Relaxed structures from a DFT study of Ru on W's site in WO3 (P21/c)

They can include metastable forms and reference structures, such as a clean host or a free molecule. Learned potentials proposed many of the starting structures, and made any amorphous part.

A periodic cell (O48RuW15, charge +2), relaxed in DD-RSH-CAM with forces of up to 0.28 eV/Å left:
64
Lattice="0 -10.3897 0 10.5708 0 0.0118 5.0934 -5.1948 7.7434" pbc="T T T"
O 3.921 -6.684 0.042
O 4.059 -1.493 0.049
O 1.339 -8.823 0.123
O 9.35 -6.723 0.107
O 9.234 -1.407 0.093
W 6.414 -3.902 1.649
O 2.457 -10.491 1.706
W 6.536 -9.19 1.69
O 5.041 -4.995 1.701
W 1.25 -4.004 1.683
O 7.705 -10.552 1.847
O 4.996 -10.176 1.814
O 10.332 -10.11 1.829
O 7.671 -5.326 1.764
O 10.361 -5.048 1.789
Ru 11.773 -9.013 1.861
O 2.498 -5.28 1.868
O 5.455 -7.578 2.041
O 10.682 -2.413 2.031
O 8.049 -7.949 2.074
O 2.712 -2.618 2.065
O 5.457 -2.377 2.135
W 3.946 -11.745 2.24
O 2.776 -7.928 2.156
O 10.778 -7.556 2.151
W 3.944 -6.603 2.222
W 9.007 -6.445 2.159
O 8.016 -2.821 2.159
W 9.151 -1.48 2.19
O 11.803 -9.327 3.849
O 6.453 -9.235 3.843
O 6.442 -4.165 3.787
O 11.773 -4.018 3.833
O 3.881 -11.501 3.937
O 9.229 -11.49 3.869
O 3.986 -6.297 3.921
O 9.123 -6.282 3.866
W 6.498 -3.839 5.468
W 11.759 -3.797 5.545
O 7.728 -12.958 5.589
W 6.482 -8.995 5.553
W 11.781 -9.004 5.561
O 10.346 -7.901 5.627
O 5.075 -13.119 5.7
O 10.323 -13.094 5.693
O 13.024 -12.941 5.712
O 5.047 -7.89 5.739
O 13.033 -7.751 5.661
O 7.739 -7.734 5.669
O 7.825 -10.368 5.9
O 10.525 -5.294 5.936
O 13.133 -5.169 5.905
O 5.232 -10.489 5.98
O 10.52 -10.477 6.02
O 13.129 -10.373 6.029
O 7.831 -5.15 5.996
W 9.137 -11.598 6.089
W 14.438 -11.617 6.128
W 9.148 -6.417 6.096
W 14.439 -6.385 6.108
O 5.261 -5.263 6.056
O 11.696 -14.163 7.732
O 6.449 -8.954 7.726
O 11.676 -8.824 7.708

A periodic cell (O48RuW15, charge +1, net moment 1 μB), relaxed in DD-RSH-CAM with forces of up to 0.18 eV/Å left:
64
Lattice="0 -10.3897 0 10.5708 0 0.0118 5.0934 -5.1948 7.7434" pbc="T T T"
O 3.94 -6.683 0.018
O 9.28 -6.697 0.027
O 1.346 -8.803 0.061
O 3.965 -1.465 0.054
O 9.254 -1.423 0.069
W 6.549 -4.042 1.635
O 5.082 -10.251 1.75
W 6.529 -9.175 1.665
O 7.763 -5.341 1.732
O 5.079 -5.044 1.71
W 1.244 -3.986 1.663
O 2.398 -10.546 1.758
O 7.752 -10.527 1.812
O 10.328 -10.137 1.77
Ru 1.283 -9.037 1.777
O 2.484 -5.313 1.822
O 10.367 -5.038 1.774
O 5.415 -7.624 2.04
O 10.69 -2.419 2.033
O 2.772 -7.925 2.112
O 8.023 -7.93 2.088
O 10.694 -7.585 2.111
O 8.016 -2.789 2.144
O 2.764 -2.737 2.061
O 5.467 -2.461 2.13
W 9.154 -11.837 2.179
W 3.929 -6.571 2.198
W 9.206 -6.592 2.209
W 4.004 -1.459 2.172
O 6.457 -9.257 3.828
O 11.764 -9.285 3.83
O 6.48 -4.167 3.804
O 11.753 -4.068 3.828
O 3.864 -11.473 3.852
O 9.224 -11.468 3.863
O 3.951 -6.284 3.902
O 9.135 -6.277 3.908
W 6.458 -8.99 5.532
W 11.762 -8.992 5.54
W 6.478 -3.815 5.482
W 11.742 -3.79 5.53
O 5.028 -13.118 5.629
O 7.698 -12.913 5.583
O 12.985 -12.909 5.638
O 12.99 -7.706 5.645
O 10.293 -13.109 5.66
O 5.005 -7.906 5.693
O 10.298 -7.907 5.67
O 7.691 -7.705 5.652
O 5.24 -10.499 5.948
O 7.841 -10.331 5.908
O 13.127 -10.33 5.949
O 13.137 -5.138 5.92
O 10.528 -10.488 5.987
O 5.258 -5.278 6.016
O 10.523 -5.304 5.97
O 7.838 -5.119 5.98
W 9.124 -11.588 6.067
W 14.414 -11.604 6.073
W 9.123 -6.402 6.073
W 14.424 -6.382 6.085
O 11.709 -14.114 7.705
O 6.423 -8.934 7.702
O 11.713 -8.875 7.694

A periodic cell (O48RuW15, charge -1, net moment 3 μB), relaxed in HSE06 with forces of up to 0.31 eV/Å left:
64
Lattice="0 -10.3897 0 10.5708 0 0.0118 5.0934 -5.1948 7.7434" pbc="T T T"
O 1.319 -8.835 0.013
O 4.03 -6.734 0.036
O 9.197 -6.729 0.037
O 3.959 -1.587 0.025
O 9.271 -1.587 0.029
W 1.262 -3.995 1.646
O 2.48 -10.55 1.744
O 7.759 -10.511 1.716
O 10.349 -10.255 1.74
O 5.077 -10.245 1.719
W 6.545 -9.184 1.657
O 2.487 -5.326 1.714
O 10.369 -5.032 1.721
W 6.542 -3.874 1.675
Ru 1.262 -9.093 1.758
O 7.76 -5.285 1.783
O 5.108 -5.04 1.773
O 2.761 -7.904 2.103
O 10.64 -7.603 2.093
O 8.018 -2.703 2.111
O 5.393 -2.426 2.094
W 3.832 -11.714 2.187
W 9.284 -11.715 2.193
O 7.99 -7.925 2.158
O 5.423 -7.64 2.16
W 3.96 -6.561 2.205
W 9.166 -6.556 2.208
O 2.727 -2.766 2.154
O 10.711 -2.45 2.162
O 6.5 -9.391 3.835
O 11.778 -9.329 3.822
O 11.78 -4.203 3.842
O 3.895 -11.439 3.916
O 9.161 -11.43 3.917
O 3.889 -6.222 3.925
O 9.175 -6.222 3.929
O 6.497 -4.114 3.884
W 6.458 -9.007 5.534
W 11.75 -9.009 5.536
W 11.741 -3.815 5.538
O 10.222 -13.194 5.598
O 12.903 -12.839 5.579
O 4.939 -7.997 5.587
O 10.221 -7.995 5.608
O 7.621 -7.643 5.575
O 12.905 -7.635 5.603
W 6.464 -3.816 5.594
O 4.93 -13.19 5.666
O 7.624 -12.828 5.66
O 5.321 -10.576 6.031
O 10.617 -10.575 5.986
O 7.927 -10.252 6.011
O 13.204 -10.251 5.967
O 5.327 -5.382 6.034
O 10.611 -5.383 6.039
O 7.921 -5.067 6.012
O 13.208 -5.058 6.023
W 9.137 -11.607 6.069
W 14.42 -11.613 6.073
W 9.142 -6.423 6.068
W 14.417 -6.415 6.071
O 11.682 -14.012 7.694
O 6.404 -8.827 7.68
O 11.683 -8.84 7.686

A periodic cell (O48RuW15, charge -1, net moment 3 μB), relaxed in DD-RSH-CAM with forces of up to 0.25 eV/Å left:
64
Lattice="0 -10.3897 0 10.5708 0 0.0118 5.0934 -5.1948 7.7434" pbc="T T T"
O 4.034 -6.665 0.026
O 9.202 -6.654 0.027
O 3.965 -1.502 0.017
O 9.279 -1.511 0.019
O 1.307 -8.912 0.05
W 6.559 -9.184 1.659
W 1.285 -3.993 1.653
W 6.541 -3.874 1.665
O 2.545 -10.488 1.807
O 7.812 -10.452 1.771
O 5.145 -10.296 1.772
O 10.404 -10.319 1.813
Ru 1.254 -9.082 1.779
O 2.54 -5.271 1.762
O 7.812 -5.224 1.827
O 5.164 -5.09 1.817
O 10.432 -5.094 1.776
O 7.96 -2.644 2.045
O 5.337 -2.481 2.036
O 7.927 -7.858 2.099
O 2.711 -7.842 2.058
O 5.366 -7.693 2.107
O 10.57 -7.659 2.059
O 2.672 -2.705 2.096
O 10.643 -2.518 2.111
W 3.832 -11.701 2.185
W 9.285 -11.72 2.194
W 3.96 -6.568 2.199
W 9.164 -6.541 2.204
O 6.501 -9.315 3.844
O 11.773 -9.254 3.837
O 11.783 -4.13 3.848
O 3.904 -11.515 3.909
O 9.158 -11.519 3.915
O 3.897 -6.29 3.916
O 9.162 -6.283 3.924
O 6.493 -4.038 3.878
W 6.465 -9.01 5.54
W 11.753 -9.004 5.546
W 11.751 -3.815 5.542
O 10.272 -13.154 5.645
O 12.951 -12.891 5.634
O 4.988 -7.956 5.635
O 7.664 -7.695 5.639
W 6.467 -3.816 5.579
O 4.982 -13.15 5.72
O 7.666 -12.887 5.722
O 10.266 -7.95 5.657
O 12.952 -7.687 5.658
O 10.564 -10.532 5.936
O 13.155 -10.305 5.914
O 5.269 -10.533 5.978
O 7.878 -10.311 5.955
O 5.283 -5.335 5.983
O 10.559 -5.34 5.981
O 7.868 -5.113 5.961
O 13.164 -5.114 5.965
W 9.137 -11.607 6.063
W 14.414 -11.609 6.069
W 9.133 -6.417 6.062
W 14.421 -6.413 6.065
O 11.682 -14.091 7.695
O 6.403 -8.904 7.688
O 11.677 -8.912 7.683
